Calculated properties

According to bond-order (force field), Cd₆Se₅Te (Cm) has a Voigt–Reuss–Hill shear modulus of 19.06 GPa and a Young's modulus (Voigt–Reuss–Hill average) of 50.58 GPa.

At the PBE level, KTlSnF6 (P3m1) shows a Voigt–Reuss–Hill shear modulus of 6.19 GPa, a Young's modulus (Voigt–Reuss–Hill average) of 17.01 GPa, a C11 of 40.02 GPa, a C12 of 18.94 GPa and a C13 of 13.85 GPa.

According to PBEsol, anatase-type tin dioxide (I4₁/amd) has a Voigt–Reuss–Hill shear modulus of 50.14 GPa, a Young's modulus (Voigt–Reuss–Hill average) of 135.5 GPa, a VRH Poisson's ratio of 0.352, a polycrystalline longitudinal sound velocity of 6.008 km/s, a polycrystalline transverse sound velocity of 2.874 km/s and a Debye temperature from elastic constants of 401.7 K. Experimentally, SnO2 (P42/mnm) has a shear modulus of 98 GPa (polycrystal, 293 K), a Young's modulus of 262 GPa (single crystal, Voigt-Reuss-Hill average of ultrasonic elastic constants) and a Poisson's ratio of 0.29 (298 K). Experimentally, SnO2 (cassiterite, P42/mnm) has a transverse speed of sound of 3.4 km/s. Experimentally, SnO2 (rutile, P42/mnm) has a longitudinal speed of sound of 6.91 km/s (polycrystal) and a Debye temperature of 563 K.

According to PBEsol, Ga3AlN4 (P3m1) has a Voigt–Reuss–Hill shear modulus of 109.6 GPa, a Young's modulus (Voigt–Reuss–Hill average) of 276.2 GPa, a C11 of 352.7 GPa, a C12 of 130.3 GPa and a C13 of 95.51 GPa.

According to MACE-MPA-0 (machine-learned potential), epsilon-Cu3Sn (Pmmn) has a Voigt–Reuss–Hill shear modulus of 35.51 GPa, a Young's modulus (Voigt–Reuss–Hill average) of 96.01 GPa, a VRH Poisson's ratio of 0.352, a polycrystalline longitudinal sound velocity of 4.180 km/s, a polycrystalline transverse sound velocity of 1.997 km/s and a Debye temperature from elastic constants of 274.7 K. As measured, Cu3Sn (Pmmn) has a shear modulus of 41.69 GPa (293 K, from Young's modulus and Poisson's ratio measured in compression), a Young's modulus of 108.3 GPa (293 K, static compression test) and a Poisson's ratio of 0.33 (orthorhombic Cu3Ti type).

According to PBEsol, wurtzite aluminum antimonide has a Voigt–Reuss–Hill shear modulus of 28.01 GPa, a Young's modulus (Voigt–Reuss–Hill average) of 71.61 GPa, a C11 of 95.20 GPa, a C12 of 37.44 GPa and a C13 of 27.33 GPa. In the lab, AlSb (F-43m) shows a shear modulus of 32.5 GPa (isotropic average) and a Young's modulus of 83 GPa (polycrystal, 298 K).

According to PET-OMat-S (machine-learned potential), LaMnAu₂ (P4/mmm) has a Voigt–Reuss–Hill shear modulus of 21.66 GPa, a Young's modulus (Voigt–Reuss–Hill average) of 59.43 GPa, a C11 of 81.44 GPa, a C12 of 65.88 GPa, a C13 of 73.41 GPa and a C33 of 141.7 GPa.

At the PET-OMat-S (machine-learned potential) level, LiMgNdHg (F-43m) (remark: not the ground state) shows a Voigt–Reuss–Hill shear modulus of 9.56 GPa, a Young's modulus (Voigt–Reuss–Hill average) of 26.51 GPa, a C11 of 44.43 GPa, a C12 of 36.22 GPa, a C44 of 16.64 GPa and a VRH Poisson's ratio of 0.387.

According to PET-MAD-S 1.6 (machine-learned potential), NaAg₄I₅ (C2/m) has a Voigt–Reuss–Hill shear modulus of 10.90 GPa and a Young's modulus (Voigt–Reuss–Hill average) of 29.21 GPa.

At the PET-OMAD-S (machine-learned potential) level, ordered Sn₀.₄Si₀.₆C (R3m) shows a Voigt–Reuss–Hill shear modulus of 117.8 GPa, a Young's modulus (Voigt–Reuss–Hill average) of 288.0 GPa, a C11 of 340.2 GPa, a C12 of 96.59 GPa, a C13 of 66.43 GPa and a C33 of 419.6 GPa.

According to PET-OMat-S (machine-learned potential), FeTi₂S₃Se (Cm) has a Voigt–Reuss–Hill shear modulus of 63.92 GPa and a Young's modulus (Voigt–Reuss–Hill average) of 142.0 GPa.

At the PET-OMat-S (machine-learned potential) level, double perovskite Cs2AgInBr6 (Fm-3m) shows a Voigt–Reuss–Hill shear modulus of 8.43 GPa, a Young's modulus (Voigt–Reuss–Hill average) of 22.46 GPa, a C11 of 31.53 GPa, a C12 of 17.64 GPa, a C44 of 9.59 GPa and a VRH Poisson's ratio of 0.332.